Simulation summary

Calculations on oxygen-site nitrogen (N$_{O}$) (site 3 of 6) in CdSn$_5$O$_6$ (space group Pm) (8.33% N-doped) with PBE+D3(BJ) yield a lattice constant a of 5.994 Å, a lattice constant b of 3.921 Å, a lattice constant c of 8.855 Å, a mean distance from the doped site to its 4 nearest neighbours of 2.194 Å and a change in volume per atom of -0.819 %.

With revPBE, we obtain for the (0001) surface of corundum-type In2O3 (space group R-3c) (9.7 Å film) an electron affinity of 4.81 eV. In experiments on In2O3 (Ia-3), the electron affinity is 4.5 eV.

Calculations on osmium-site tantalum (Ta$_{Os}$) in pyrite-type OsS$_2$ (12.5% Ta-doped) with SCAN (remark: doubtful: the moment doesn't fit the electron count, so bands are partly filled on this k-mesh) yield a net spin moment of the cell of 1.172 μB and a largest spin moment on one atom of 0.635 μB.

With SevenNet-l3i5 (machine-learned potential), we obtain for TiTaAl$_4$ (space group Amm2) (remark: without LO-TO splitting) a highest zone-center phonon of 347 cm⁻¹.

Calculations on In3AlSb2As2 (space group Pmm2) with PBE yield a volume of 31.3 Å³ per atom.

Calculations on bcc In (0 0 1) (17.1 Å thick film) with PBE yield a work function of 3.65 eV. Measurements on In (I4/mmm) find a work function of 4.16 eV.

Calculations on α-quartz SiO$_2$ (0001) (space group P3$_1$21) (9.1 Å thick film) with PBEsol yield a mean distance to the nearest neighbour of 1.603 Å, a distance between the film's outermost nuclei of 8.180 Å and a shortest distance between two atoms of 1.529 Å.

Calculations on HfSiO$_4$ (space group Pmn2$_1$) with MACE-MPA-0+D3(BJ) (machine-learned potential) yield a shear modulus (Hill average) of 127.1 GPa, a Young's modulus (Hill average) of 323.4 GPa, a Poisson's ratio (Hill average) of 0.273, a longitudinal speed of sound in a polycrystal of 7.392 km/s, a transverse speed of sound in a polycrystal of 4.132 km/s and an elastic Debye temperature of 634.3 K. As measured, HfSiO4 (I41/amd) has a Young's modulus of 297 GPa (powder, nanoindentation).